{"formula": "Pd (palladium)", "sg": "Fm-3m, cubic", "case": "substitutional Ag (AgPd), doped with 6.25% silver", "xc": "GGA-PBEsol", "lattice parameter a [Å]": 3.888, "⟨d_NN⟩ (dopant site, 12-fold coordination) [Å]": 2.761, "change in cell volume per atom [%]": 0.755}
{"formula": "TaAl", "case": "(110) film, about 12 Å thick ({100} on the underlying cubic axes)", "xc": "GGA-PBEsol", "lattice parameter a [Å]": 3.972, "b [Å]": 4.160, "mean nearest-neighbor separation [Å]": 2.779, "thickness t measured between outermost atomic centres [Å]": 9.950}
{"formula": "ScGaAlN3", "sg": "Imm2", "xc": "GGA-PBE", "lattice parameter a [Å]": 3.027, "b [Å]": 4.387, "c [Å]": 9.039, "calculated density [g cm⁻³]": 5.082, "mean nearest-neighbor separation [Å]": 2.085, "average distance from Ga to its 6 nearest neighbors [Å]": 2.159}
{"formula": "Mg4ZnO5", "sg": "I4/m", "case": "Al substituting for Zn, 1 in 4", "xc": "GGA-PBE", "lattice parameter a [Å]": 6.764, "c [Å]": 4.289, "⟨d_NN⟩ (dopant site, 6-fold coordination) [Å]": 1.994, "change in cell volume per atom [%]": 0.848}
{"formula": "In4Te2SeS", "sg": "P3m1", "case": "Sb substituting for S, 1 in 4", "xc": "PBE+D3(BJ)", "lattice parameter a [Å]": 4.178, "c [Å]": 16.99, "⟨d_NN⟩ (dopant site, 3-fold coordination) [Å]": 2.792, "change in cell volume per atom [%]": 1.897}
{"formula": "TaMoS2Se2", "sg": "P3m1, trigonal", "case": "P-on-S substitution (PS) (next to 3 Ta), 1 out of 8", "xc": "PBE+D3(BJ)", "lattice parameter a [Å]": 3.293, "c [Å]": 12.28, "⟨d_NN⟩ (dopant site, 3-fold coordination) [Å]": 2.442, "change in cell volume per atom [%]": -0.124}
{"formula": "MnFe3CoNi11", "sg": "P4/mmm, tetragonal", "xc": "GGA-PBEsol", "lattice parameter a [Å]": 3.481, "c [Å]": 14.05}
{"formula": "WTeO6", "sg": "R-3, rhombohedral", "case": "Mo-on-W substitution (MoW), biaxially strained by +1% in the ordered crystal's own (0001) plane, 1 out of 4", "xc": "GGA-PBE", "lattice parameter a [Å]": 5.223, "c [Å]": 13.18, "⟨d_NN⟩ (dopant site, 6-fold coordination) [Å]": 1.911, "change in cell volume per atom [%]": -0.056}
{"formula": "InScSe3", "sg": "P63/mmc, hexagonal", "xc": "GGA-PBEsol", "lattice parameter a [Å]": 4.307, "c [Å]": 16.25, "calculated density [g cm⁻³]": 5.046, "mean nearest-neighbor separation [Å]": 2.643, "minimum distance between any two atoms [Å]": 2.487}
{"formula": "Pt3SSe5", "case": "P-on-S substitution (PS) in a sheet, 1 out of 4", "xc": "GGA-PBEsol", "lattice parameter a [Å]": 6.376, "thickness t measured between outermost atomic centres [Å]": 2.665, "⟨d_NN⟩ (dopant site, 3-fold coordination) [Å]": 2.327, "ΔA_atom/A_atom [%]": 0.549}
{"formula": "LiIn3", "sg": "Pm-3m, cubic", "case": "Zn-on-In substitution (ZnIn), 1 out of 24", "xc": "r²SCAN", "lattice parameter a [Å]": 4.482, "⟨d_NN⟩ (dopant site, 12-fold coordination) [Å]": 3.097, "change in cell volume per atom [%]": -1.930}
{"formula": "TiMo", "sg": "Cmmm", "xc": "r²SCAN", "lattice parameter a [Å]": 3.179, "b [Å]": 4.663, "c [Å]": 4.266}
{"formula": "MgGa2O4 (magnesium gallium oxide)", "sg": "I41/amd, tetragonal", "case": "Ge-on-Ga substitution (GeGa), 1 out of 8", "xc": "GGA-PBE", "lattice parameter a [Å]": 6.013, "c [Å]": 8.508, "⟨d_NN⟩ (dopant site, 6-fold coordination) [Å]": 2.039, "change in cell volume per atom [%]": 1.712}
{"formula": "La2PtAu", "sg": "Amm2, orthorhombic", "xc": "GGA-PBEsol", "lattice parameter a [Å]": 4.601, "b [Å]": 3.945, "c [Å]": 11.19}
{"formula": "LaRhGe3", "sg": "Fmm2, orthorhombic", "case": "biaxially strained by +1.2% in the ordered crystal's own (110) plane", "xc": "GGA-PBEsol", "lattice parameter a [Å]": 6.160, "b [Å]": 6.295, "c [Å]": 10.14}
{"formula": "ordered Ga0.8Al0.2P0.2As0.8", "sg": "Imm2, orthorhombic", "xc": "r²SCAN", "lattice parameter a [Å]": 3.981, "b [Å]": 19.89, "c [Å]": 5.620, "calculated density [g cm⁻³]": 4.749, "mean nearest-neighbor separation [Å]": 2.420, "minimum distance between any two atoms [Å]": 2.375}
{"formula": "ordered In0.6Ga0.2Al0.2Sb", "sg": "R3m, rhombohedral", "case": "Pb-on-In substitution (PbIn) (site 2 of 3), 1 out of 12", "xc": "r²SCAN", "lattice parameter a [Å]": 4.540, "c [Å]": 55.66, "⟨d_NN⟩ (dopant site, 4-fold coordination) [Å]": 2.936, "change in cell volume per atom [%]": 1.032}
{"formula": "MgHfP2", "sg": "R-3m, rhombohedral", "case": "Ge-on-P substitution (GeP), 1 out of 14", "xc": "LDA", "lattice parameter a [Å]": 3.680, "c [Å]": 18.39, "⟨d_NN⟩ (dopant site, 6-fold coordination) [Å]": 2.668, "change in cell volume per atom [%]": 0.760}
{"formula": "ordered Sn0.25Si0.25Ge0.5", "sg": "R3m, rhombohedral", "case": "C-on-Ge substitution (CGe) (next to 1 Si and 3 Sn), doped with 6.25% carbon", "xc": "GGA-PBEsol", "lattice parameter a [Å]": 4.070, "c [Å]": 39.93, "⟨d_NN⟩ (dopant site, 4-fold coordination) [Å]": 2.185, "change in cell volume per atom [%]": -3.675}
{"formula": "Sc4O3Se2S", "sg": "C2, monoclinic", "xc": "GGA-PBE", "lattice parameter a [Å]": 10.20, "b [Å]": 5.978, "c [Å]": 6.475, "calculated density [g cm⁻³]": 4.088, "mean nearest-neighbor separation [Å]": 2.270, "lattice parameter β (conventional cell) [degrees]": 120.7}
{"formula": "Ge3Si5", "sg": "Cm", "case": "Ga substituting for Si (site 3 of 5), 1 in 20", "xc": "LDA", "lattice parameter a [Å]": 14.44, "b [Å]": 3.873, "c [Å]": 6.675, "change in cell volume per atom [%]": 0.424}
{"formula": "alpha-moly disilicide", "sg": "I4/mmm, tetragonal", "case": "Ga-on-Si substitution (GaSi), 1 out of 18", "xc": "GGA-PBE", "lattice parameter a [Å]": 3.219, "c [Å]": 7.925, "⟨d_NN⟩ (dopant site, 10-fold coordination) [Å]": 2.660, "change in cell volume per atom [%]": 0.750}
{"formula": "rutile magnesium difluoride", "sg": "P42/mnm, tetragonal", "case": "O-on-F substitution (OF), 6.25% O doping, -2.4% biaxial strain in the (001) plane", "xc": "GGA-PBEsol", "lattice parameter a [Å]": 4.514, "c [Å]": 3.117, "⟨d_NN⟩ (dopant site, 3-fold coordination) [Å]": 2.009, "change in cell volume per atom [%]": 0.350}
{"formula": "Pb4SnS5", "sg": "Immm", "xc": "r²SCAN", "lattice parameter a [Å]": 4.202, "b [Å]": 5.946, "c [Å]": 21.02}
{"formula": "LaYO3 (lanthanum yttriate)", "sg": "P3m1, trigonal", "case": "N-on-O substitution (NO) (site 7 of 9), doped with 11.1% nitrogen", "xc": "GGA-PBEsol", "lattice parameter a [Å]": 3.784, "c [Å]": 17.75, "⟨d_NN⟩ (dopant site, 4-fold coordination) [Å]": 2.300, "change in cell volume per atom [%]": 0.307}
{"formula": "Hf3Sb", "sg": "P63/mmc, hexagonal", "case": "Bi-on-Sb substitution (BiSb), 1 out of 6", "xc": "GGA-PBE", "lattice parameter a [Å]": 6.233, "c [Å]": 5.170, "⟨d_NN⟩ (dopant site, 12-fold coordination) [Å]": 3.175, "change in cell volume per atom [%]": 0.802}
{"formula": "Ir3Ge7-type trimolybdenum heptaantimonide", "case": "Sn-on-Sb substitution (SnSb) (7-fold site), 1 out of 28", "xc": "GGA-PBEsol", "lattice parameter a [Å]": 9.544, "⟨d_NN⟩ (dopant site, 7-fold coordination) [Å]": 2.946, "change in cell volume per atom [%]": 0.072}
{"formula": "CaCu2SnSe4", "sg": "I-4", "case": "Ni substituting for Cu (site 1 of 2), 1 in 8", "xc": "GGA-PBEsol", "lattice parameter a [Å]": 5.828, "c [Å]": 11.92, "⟨d_NN⟩ (dopant site, 4-fold coordination) [Å]": 2.342, "change in cell volume per atom [%]": -0.281}
{"formula": "TaSiC2", "sg": "P3m1, trigonal", "case": "Al-on-Si substitution (AlSi) (site 3 of 3), 1 out of 9", "xc": "LDA", "lattice parameter a [Å]": 3.202, "c [Å]": 16.33, "⟨d_NN⟩ (dopant site, 4-fold coordination) [Å]": 2.030, "change in cell volume per atom [%]": 0.905}
{"formula": "Y2TaNbO8", "sg": "C2", "case": "Hf substituting for Y (site 2 of 2), 1 in 4", "xc": "GGA-PBE", "lattice parameter a [Å]": 6.941, "b [Å]": 10.93, "c [Å]": 5.078, "⟨d_NN⟩ (dopant site, 8-fold coordination) [Å]": 2.238, "change in cell volume per atom [%]": -3.205}
{"formula": "CdNi2O4", "sg": "Fd-3m, cubic", "xc": "LDA", "lattice parameter a [Å]": 8.359, "calculated density [g cm⁻³]": 6.683, "mean nearest-neighbor separation [Å]": 1.955, "average distance from Cd to its 4 nearest neighbors [Å]": 2.118}
{"formula": "pyrite copper disulphide", "xc": "GGA-PBEsol", "lattice parameter a [Å]": 5.720, "calculated density [g cm⁻³]": 4.532, "mean nearest-neighbor separation [Å]": 2.164, "minimum distance between any two atoms [Å]": 2.037, "experimental value": "a = 5.789 Å (diffraction), density = 4.24 g/cm³ (pyrite type)"}